Formula & Space group & Case & lab value & Method & Calculated minimum direct band gap [eV] \\
\hline
La$_{2}$YScO$_{6}$ & Amm2 & - & - & PBE & 3.725 \\
lanthanum yttrium oxide & C2/m & (001)-plane biaxial strain: -3% & - & HSE06@PBE & 5.917 \\
GeSi$_{5}$ & C2/m & - & - & HSE06@PBE & 1.179 \\
CsPbClI$_{2}$ & Pmmm & - & - & HSE06@PBE & 3.107 \\
trigonal GST-147 & - & (0001)-plane biaxial strain: -1.2% & - & HSE03 & 0.467 \\
SrCaHf$_{2}$O$_{6}$ & P4/mmm & - & - & vdW-DF-cx & 3.726 \\
tetraiodosilane & P$\bar{4}$3m & - & - & HSE06 & 2.903 \\
SiO2 & P6222 & +1.5% uniaxial strain along [1-100], other dimensions held & unstrained SiO2 (P42/mnm): optical gap 8.75 eV (single crystal, 290 K, optical absorption threshold) & r2SCAN & 6.446 \\
SrPbHf2O6 & Pmm2 & - & - & PBEsol+U & 3.257 \\
AgYS$_{2}$ & R$\bar{3}$m & at the lattice parameters of NaYS$_{2}$ & - & r2SCAN & 2.706 \\
InF3 & Pm-3m & on the lattice of ScF3 & unstrained InF3 (R-3c): band gap 8.2 eV & HSE06 & 7.513 \\
ZrSnS$_{4}$ & - & freestanding sheet & - & PBEsol & 0.846 \\
sodium zinc orthosilicate & Pc & - & - & HSE06@PBE & 5.326 \\
Ga$_{3}$Al$_{2}$PAs$_{4}$ & R3m & - & - & PBE & 0.842 \\
ZrPtSn & F-43m & - & - & HSE06 & 2.193 \\
ordered CdS$_{0.75}$Se$_{0.25}$ & Cm & under 6 GPa pressure & - & HSE06@PBE & 1.966 \\